monoclinic LaO8Ta2Y (P2), [010]–[100] shear strain: +1.5% by HSE06@PBE => calculated lowest direct bandgap 6.086 eV
trigonal C5HfSi4 (P3m1) by PET-MAD-S 1.6 (machine-learned potential) => ΔH_f -0.22 eV/atom
trigonal Mo3ReS6Se2 (P3m1), (0001)-plane biaxial strain: +3% by GFN1-xTB (tight binding) (remark: doubtful: it relaxed to a cell whose proportions differ from the given one's by over 8%) => density of electronic states g(E) within roughly 0.4 eV on either side of the Fermi level 0.246 states/eV per atom, strain energy 17.35 meV/atom, mean biaxial stress (tension positive) 4.920 GPa
orthorhombic Co2H6SnZr (Amm2), FM spin arrangement by GGA-PBE => mean atomic volume 8.8 Å³/atom
Ga2In3AlN6 (Pmm2), at 4 GPa by GGA-PBEsol => lattice parameter a 3.083 Å, b 4.436 Å, lattice parameter c 9.370 Å, density ρ 7.709 g/cm³, mean distance to the closest neighbouring atom 2.132 Å, mean bond length between the Ga site and its 6 nearest neighbours 2.170 Å
trigonal SSe3WZr (P3m1), same cell size and shape as WMoSSe3 by WC => density of electronic states g(E) within roughly 0.2 eV on either side of the Fermi level 0.401 states/eV per atom
orthorhombic Cu2NiSn (Amm2) by GGA-PBEsol => mean atomic volume 13.3 Å³/atom; vs expt.: Cu2NiSn (Fm-3m): volume 13.26 Å³/atom (diffraction)
W2S3Se (P3m1) by rVV10 => ΔH_f -0.78 eV/atom
hexagonal CLi6Se (P-6m2) by PET-OMat-S (machine-learned potential) => ΔH_f -0.26 eV/atom
monoclinic GeN4Si2 (Pm), (100)-plane biaxial strain: +1% by GFN1-xTB (tight binding) => calculated electronic band gap 3.85 eV
monoclinic CoNiPd2Si2Ti2 (Pm) by GGA-PBEsol => density of electronic states g(E) within roughly 0.2 eV on either side of the Fermi level 0.671 states/eV per atom
cubic Ag2MnSn (Fm-3m) by TPSS => magnetization M 1.05 μB/atom